Computed values

crystal & space group & case & experiment & theory & remark & result \\
\hline
Ta2RhC & #166 & - & - & PBEsol & - & density of states within about 0.4 eV of the Fermi level 0.546 states/eV per atom \\
stannite Cu2HgSnS4 & - & Co replacing Hg, 1 out of 4 & undoped Cu2HgSnS4 (I-42m): band gap = 0.83 eV (powder, UV/Vis/NIR diffuse reflectance) & HSE06 & - & calculated widest gap near the Fermi level 0.963 eV; calculated gap between filled and empty levels 0.963 eV; net spin moment of the cell 3 μB; largest spin moment on one atom 2.594 μB \\
Ru2Co3Ni5 & #156 & Pt replacing Ni (site 4 of 5), 6.67% Pt doping & - & r²SCAN & doubtful: the cells may be in different spin or electronic states, so their differences needn't come from the stated change & net spin moment of the cell 26.21 μB \\
CdP2 & #33 & Fe replacing Cd, 25% Fe doping & - & TASK & - & net spin moment of the cell 4 μB; largest spin moment on one atom 3.405 μB \\